Calculated properties

When ordered CsBa₀.₂₅Sr₀.₇₅Bi [I-42m] ((001)-plane biaxial strain: -0.8%) is calculated with HSE (remark: without LO-TO splitting), the ω_max(Γ) is 134 cm-1.
When ordered Cd₀.₂Mg₀.₈S₀.₈Se₀.₂ [I-4m2] is calculated with GGA-PBEsol, the E_f is -1.22 eV atom⁻¹.
When In5SnBi2SbTe [P1] is calculated with r²SCAN, the highest Γ-point phonon frequency of the simulation cell is 184.0 cm-1 and the mixing enthalpy with respect to P1 In₅SnSb₃Te and P1 In₅SnBi₃Te is 0.694 meV/atom.
We ran r2SCAN0 on Li₂TlGaTe₄ [I-4] (under uniaxial strain of -2% in the [001] direction) and found that its calculated minimum vertical band gap is 2.532 eV.
We ran r2SCAN+D3(BJ)-ATM+SOC on Pt4Pd3Al [I4/mmm] and found that its average DOS within approximately ±0.2 eV of the Fermi level is 1.011 states/eV per atom.
When rock-salt SrS [Fm-3m] is calculated with GGA-PBEsol, the volume is 26.6 Å³ per atom. In the lab, it shows a volume of 27.26 Å³/atom (diffraction).
We ran GGA-PBEsol on ordered HgS₀.₇₅Te₀.₂₅ [P3m1] and found that its B0 is 53 GPa.
We ran PET-OMAD-S (machine-learned potential) on ordered Hg₀.₅Cd₀.₅Se₀.₂₅Te₀.₇₅ [Fmm2] and found that its lowest zone-centre optic mode frequency (negative when imaginary) is 19.03 cm-1, its mean κ_lat (T = 300 K) is 0.955 W/mK and its mean κ_lat of the monoisotopic crystal at room temperature is 0.957 W/mK.
When Ti₂Ni [I4/mmm] (with the lattice vectors of Ti₂Pd) is calculated with r²SCAN, the lowest zone-centre optic mode frequency (negative when imaginary) is 139.6 cm-1.
When TiPd7 [Fm-3m] (-1.5% biaxial strain in the (001) plane) is calculated with GFN1-xTB (tight binding), the lowest zone-centre optic mode frequency (negative when imaginary) is 39.19 cm-1.
When HfWPtS₆ [P3m1] is calculated with r2SCAN+rVV10, the volume is 19.8 Å³ per atom.
We ran AM05 on wolframite nickel tungsten oxide (remark: not the ground state; doubtful: it includes the strain energy of another functional's geometry) and found that its E_f is -1.55 eV atom⁻¹. In experiments on it, the formation enthalpy is -1128 kJ/mol (298 K).
When BaBiBS₄ [C2/m] is calculated with r²SCAN, the ⟨ε∞⟩ is 5.806 and the mean long-wavelength refractive index is 2.409.
We ran r2SCAN+rVV10 on Ta₄CuAu₂ [Cmmm] (with the lattice vectors of Ta₄CuNi₂) and found that its average DOS within approximately ±0.2 eV of the Fermi level is 0.582 states/eV per atom.
We ran GGA-PBEsol on ordered MgS₀.₅Te₀.₅ [P3m1] (remark: without LO-TO splitting) and found that its ω_max(Γ) is 343 cm-1.
When KRbPdO2 [C2/m] is calculated with GGA-PBEsol, the E_f is -1.04 eV atom⁻¹.
When Na₂In₃Br₂Cl₃ [Cm] is calculated with BLYP, the calculated energy gap is 2.60 eV.
When Ti₂ZnSi [P4/mmm] is calculated with r²SCAN, the ρ is 5.348 g/cc, the average nearest-neighbor distance is 2.673 angstrom, the a-axis lattice constant is 2.727 angstrom, the c is 7.901 angstrom and the average distance from the Si site to its 12 nearest neighbors is 2.679 angstrom.
We ran r²SCAN on MnP-type nickel monosilicide (+4.5% biaxial (001) strain at constant perpendicular cell length) and found that its average nearest-neighbor distance is 2.309 angstrom, its minimum distance from Si to its nearest neighbors is 2.309 angstrom and its distance from Si to its farthest first-shell neighbor is 2.779 angstrom.
When chalcopyrite ZnGeAs2 [I-42d] (+3.6% biaxial strain in the (001) plane) is calculated with GGA-PBEsol (remark: without LO-TO splitting), the ω_max(Γ) is 257 cm-1. Experiment gives unstrained ZnGeAs2 (I-42d) a highest zone-centre phonon of 276 cm⁻¹ (room-temperature micro-Raman).
We ran GGA-PBEsol on In₆AlSb₇ [R3m] and found that its B0 is 44 GPa.
We ran HSE on tungstia [P4/nmm] ([001], [110] shear strain component = +4.5%) and found that its lowest zone-centre optic mode frequency (negative when imaginary) is -191.6 cm-1.
When ReGe [P213] (on the lattice of ReSi) is calculated with GGA-PBEsol, the average DOS within approximately ±0.2 eV of the Fermi level is 0.644 states/eV per atom.
We ran DFT-LDA on Rb2NaLiBr4 [P4mm] (remark: doubtful) and found that its hole effective mass (harmonic mean over directions) is 0.847 m_e.
We ran HSE on Sr₂NiCuP₂ [Amm2] (remark: doubtful) and found that its average DOS within approximately ±0.4 eV of the Fermi level is 0.218 states/eV per atom.
We ran r²SCAN on CaFe₂SiP [I4mm] and found that its volume is 14.6 Å³ per atom.
When orthorhombic copper germanium selenide (+1% biaxial (010) strain at constant perpendicular cell length) is calculated with HSE12s (remark: doubtful), the calculated minimum vertical band gap is 0.282 eV. Experimentally, unstrained Cu2GeSe3 (Imm2) has a band gap of 0.78 eV (direct).
We ran r²SCAN on In₃PAsSb [Cm] and found that its lowest zone-centre optic mode frequency (negative when imaginary) is 32.82 cm-1.
We ran r²SCAN on Cs₂SrMnBr₆ [Fm-3m] and found that its E_f is -2.05 eV atom⁻¹.
We ran HSE on NaRhSe2 [P-3m1] and found that its calculated minimum vertical band gap is 1.839 eV.
When Y₂VAsO₈ [I-4m2] is calculated with GGA-PBEsol, the electron effective mass is 2.13 m_e.
When Ba₂Cd₂Au₄ZnCu [C222] is calculated with HSE, the E_f is -0.43 eV atom⁻¹.